{"formula": "GeSi2", "sg": "C2/m", "case": "+3.6% [100] uniaxial strain", "xc": "PBEsol", "volume [Å³/atom]": 21}
{"formula": "In3GaN4", "sg": "Cm", "case": "+1.2% (001) biaxial strain", "xc": "GFN1-xTB (tight binding)", "volume [Å³/atom]": 16}
{"formula": "Tl2LiSbI6", "sg": "Fm-3m", "xc": "r²SCAN", "volume [Å³/atom]": 41}
{"formula": "BaSrHfTiO6", "sg": "Pmm2", "case": "-3% (001) biaxial strain", "xc": "PET-MAD-S 1.6 (machine-learned potential)", "volume [Å³/atom]": 13}
{"formula": "InBNSb", "sg": "P3m1", "case": "+0.75% (11-20) biaxial strain", "xc": "PBE", "volume [Å³/atom]": 18}
{"formula": "NaZnHBr2", "sg": "Pmmm", "xc": "PBEsol", "volume [Å³/atom]": 19}
{"formula": "D019 Fe3Sn", "xc": "PBE", "volume [Å³/atom]": 14, "experiment": "volume 13.98 Å³/atom (diffraction)"}
{"formula": "GaAlO3", "sg": "Cm", "xc": "PET-OMAD-S (machine-learned potential)", "volume [Å³/atom]": 10}
{"formula": "ZrNbSe4", "sg": "P-3m1", "xc": "PBE+D3(BJ)", "volume [Å³/atom]": 22}
{"formula": "tungsten sulfoselenide", "sg": "P-6m2", "case": "-1.5% [11-20] uniaxial strain", "xc": "GFN1-xTB (tight binding)", "volume [Å³/atom]": 18}
{"formula": "Ba2SnPbO6", "sg": "P4/mmm", "case": "at 2.5 gigapascals", "xc": "PBE+D3", "volume [Å³/atom]": 15}
{"formula": "Sb2AlP2As", "sg": "P3m1", "xc": "PET-MAD-S 1.6 (machine-learned potential)", "volume [Å³/atom]": 30}
{"formula": "Co2TiAl4", "sg": "Cm", "case": "-1.5% [001] uniaxial strain", "xc": "PBEsol", "volume [Å³/atom]": 13}
{"formula": "MgZnHf2O6", "sg": "R3", "case": "-2.4% (0001) biaxial strain", "xc": "PBEsol", "volume [Å³/atom]": 11}
{"formula": "silver tellurite", "sg": "C2/m", "case": "-2% [100] uniaxial strain", "xc": "PBE", "volume [Å³/atom]": 20, "experiment": "unstrained Ag2TeO3 (P21/c): volume 15.13 Å³/atom (diffraction)"}
{"formula": "AlB2-type tantalum diboride", "sg": "P6/mmm", "xc": "r²SCAN", "volume [Å³/atom]": 9, "experiment": "volume 8.81 Å³/atom (diffraction)"}
{"formula": "rock-salt yttrium monotelluride", "sg": "Fm-3m", "xc": "LAK", "volume [Å³/atom]": 31, "experiment": "volume 28.30 Å³/atom (diffraction)"}
{"formula": "antiperovskite Mn3GaC", "case": "↑↓↑↓ spin stacking of (111) planes", "xc": "PBEsol", "volume [Å³/atom]": 11, "experiment": "Mn3GaC (Pm-3m): volume 11.83 Å³/atom (diffraction)"}
{"formula": "CuAu-I AlGaAs2", "xc": "GFN1-xTB (tight binding)", "volume [Å³/atom]": 23}
{"formula": "TaCd3", "sg": "Pm-3m", "case": "+0.5% (001) biaxial strain", "xc": "PET-OMat-S (machine-learned potential)", "volume [Å³/atom]": 20}
{"formula": "stannite copper manganese tin sulfide", "sg": "I-42m", "xc": "RPBE", "volume [Å³/atom]": 22}
{"formula": "HfSi2O6", "sg": "C222", "xc": "PBEsol", "volume [Å³/atom]": 17}
{"formula": "Fe2HfTiO6", "sg": "R3", "case": "at 4.5 GPa", "xc": "MACE-MPA-0 (machine-learned potential)", "remark": "doubtful: it relaxed to a cell whose proportions differ from the given one's by over 8%", "volume [Å³/atom]": 11}
{"formula": "InAl5Sb6", "sg": "P31m", "case": "-2.4% (10-10) biaxial strain", "xc": "MACE-MPA-0+D3(BJ) (machine-learned potential)", "volume [Å³/atom]": 29}
{"formula": "praseodymium oxyiodide", "sg": "P4/nmm", "xc": "PET-OMat-S (machine-learned potential)", "volume [Å³/atom]": 28, "experiment": "volume 25.49 Å³/atom (diffraction)"}
{"formula": "Li5NCl2", "sg": "R-3m", "case": "+0.75% uniaxial strain along [1-100]", "xc": "r2SCAN+D3(BJ)-ATM", "volume [Å³/atom]": 13}
{"formula": "titanic chloride", "sg": "P2/c", "case": "-2.4% (001) biaxial strain", "xc": "PBE+D3(BJ)", "volume [Å³/atom]": 24, "experiment": "unstrained TiCl4 (P21/c): volume 29.62 Å³/atom (150 K, diffraction)"}
{"formula": "SrTiGeO5", "sg": "P2_1/c", "case": "+2.4% (001) biaxial strain", "xc": "rigid-ion Morse (force field)", "remark": "doubtful", "volume [Å³/atom]": 13, "experiment": "unstrained SrTiGeO5 (P21/c): volume 12.75 Å³/atom (diffraction)"}
{"formula": "TiCoSi", "sg": "P-62m", "case": "-3.6% (11-20) biaxial strain", "xc": "PET-OMat-S (machine-learned potential)", "volume [Å³/atom]": 12}
{"formula": "HfMo2TiO8", "sg": "P2/m", "case": "+1.5% [001] uniaxial strain", "xc": "PBEsol", "volume [Å³/atom]": 11}
{"formula": "berlinite (AlPO4)", "sg": "P3221", "xc": "PBE+D3(BJ)", "volume [Å³/atom]": 13, "experiment": "volume 12.88 Å³/atom (298 K, diffraction)"}
{"formula": "In2ScAlO4", "sg": "P-3m1", "xc": "SevenNet-0 (machine-learned potential)", "volume [Å³/atom]": 14}